Calculated properties

Task: estimate the PBE result for B2 YIr.
Answer: bulk modulus K 131 GPa

Task: estimate the r2SCAN result for intermetallic ScHfNi2 [Fm-3m].
Answer: bulk modulus K 142 GPa

Task: estimate the r2SCAN result for rubidium sodium chromium oxide (RbNaCrO4) [Cc].
Answer: bulk modulus K 24 GPa

Q: What does r2SCAN+rVV10 give for sodium vanadium tungsten oxide (NaVWO6) [Cm]?
A: The bulk modulus K is 70 GPa.

Task: estimate the r2SCAN result for europium titanium niobium nitride (EuTiNb2N4) [P-3m1].
Answer: bulk modulus K 257 GPa

Q: What does r2SCAN give for Li2ZrSiO5 [P-1]?
A: The bulk modulus K is 74 GPa.

Task: estimate the r2SCAN result for BaPd4Ag [Cmmm].
Answer: bulk modulus K 98 GPa

Q: What does r2SCAN give for intermetallic ScCu4Au [P6_3mc]?
A: The bulk modulus K is 145 GPa.

Q: What does r2SCAN give for intermetallic LuIn3 [Pm-3m]?
A: The bulk modulus K is 62 GPa.

Q: What does r2SCAN+rVV10 give for uranium oxide (U2O5) [Cmmm]?
A: The bulk modulus K is 154 GPa.

Q: What does r2SCAN+rVV10 give for silver bismuth telluride (AgBiTe2) [P3m1] (no spin)?
A: The bulk modulus K is 49 GPa.

Q: What does r2SCAN give for ZrBeP [P63/mmc] (no spin)?
A: The bulk modulus K is 153 GPa.

Q: What does r2SCAN give for elpasolite Cs2NaBiF6 [Fm-3m]?
A: The bulk modulus K is 37 GPa.

Q: What does r2SCAN give for palladium selenide (PdSe) [P4_2/m]?
A: The bulk modulus K is 103 GPa.

Q: What does r2SCAN give for monoclinic NiP2?
A: The bulk modulus K is 120 GPa.

Q: What does r2SCAN give for ReIrB2 [P-6m2]?
A: The bulk modulus K is 349 GPa.

Q: What does r2SCAN give for CoPd3Be4 [P4/mmm]?
A: The bulk modulus K is 195 GPa.

Q: What does r2SCAN give for nickel zinc boride (Ni2ZnB) [Amm2]?
A: The bulk modulus K is 190 GPa.

Q: What does r2SCAN give for scandium aluminum nitride (Sc3Al2N4) [R-3m]?
A: The bulk modulus K is 177 GPa.

Task: estimate the r2SCAN+rVV10 result for chalcopyrite AuInTe2.
Answer: bulk modulus K 52 GPa

Q: What does r2SCAN give for barium magnesium germanide (BaMgGe) [P4/nmm]?
A: The bulk modulus K is 35 GPa.

Task: estimate the r2SCAN result for titanium tin carbide (Ti3SnC) [Pm-3m].
Answer: bulk modulus K 159 GPa

Task: estimate the r2SCAN result for RuGa2 [Fddd].
Answer: bulk modulus K 180 GPa

Task: estimate the r2SCAN+rVV10 result for MgGeO2(OH)2 [Pm].
Answer: bulk modulus K 146 GPa

Task: estimate the PBE result for chromium cobalt boride (CrCoB2) [Pmc2_1].
Answer: bulk modulus K 280 GPa

Q: What does r2SCAN give for tungsten rhenium osmium boride (WReOs2B2) [P3m1]?
A: The bulk modulus K is 367 GPa.

Q: What does r2SCAN+U give for tungsten molybdenum oxide (WMoO6) [P2_1/c]?
A: The bulk modulus K is 40 GPa.

Q: What does r2SCAN give for yttrium palladium sulfide (YPd3S4) [Pm-3n] (no spin)?
A: The bulk modulus K is 116 GPa.

Q: What does PBE give for tetragonal Mo2B [I4/mcm]?
A: The bulk modulus K is 292 GPa.
Experiment gives Mo2B (I4/mcm) a bulk modulus of 310 GPa (powder, XRD in a diamond anvil cell to 40 GPa).

Q: What does r2SCAN give for intermetallic La3Ni5Zn4 [Cm]?
A: The bulk modulus K is 96 GPa.

Task: estimate the PBE result for intermetallic ScAg4 [I4/m].
Answer: bulk modulus K 92 GPa

Task: estimate the PBE result for intermetallic TmPd4In3 [R-3m].
Answer: bulk modulus K 111 GPa